Simulation summary

r2SCAN+rVV10 gives Ca2YO3 (I4/mmm) a computed energy gap of 0.00 eV.
HSE06 predicts that Ca2BeAs2 (Ibam) has a computed energy gap of 1.27 eV.
r2SCAN predicts that Y4TiGe3O14 (R-3m) has a computed energy gap of 3.28 eV.
HSE06 predicts that Lu2Y2C3 (Cmmm) has a computed energy gap of 0.00 eV.
HSE06 predicts that Ca7BeNb8F48 (P1) has a computed energy gap of 1.55 eV.
HSEsol predicts that BaMg16Zn15Te32 (C2) has a computed energy gap of 2.49 eV.
an optimally tuned hybrid with spin-orbit coupling predicts that GaAlSb2 (I-42d) has a computed energy gap of 1.34 eV.
HSE06 predicts that alpha-germanium(II) selenide has a computed energy gap of 1.10 eV. In experiments on it, the band gap is 1.2 eV (optical).
HSE06 with spin-orbit coupling gives Zn2Be8PoTe9 (Cm) a computed energy gap of 1.92 eV.
r2SCAN predicts that Hf5Si3 (Pnma) has a computed energy gap of 0.00 eV.
HSE06+D3 predicts that SrSiAs2 (I-42d) has a computed energy gap of 1.28 eV.
r2SCAN predicts that In3N (Pm-3m) has a computed energy gap of 0.00 eV.
HSE06 gives PbCu12Zn5Ge6Se24 (C2) a computed energy gap of 0.97 eV.
HSE06 predicts that CuMgAsO4 (Cmcm) has a computed energy gap of 2.06 eV.
HSE06 gives SrTa2O6 (Pnma) a computed energy gap of 4.86 eV. In experiments on it, the band gap is 4.4 eV (orthorhombic).
HSE06 predicts that ReSb5O12(SO4)4 (R3) has a computed energy gap of 2.90 eV.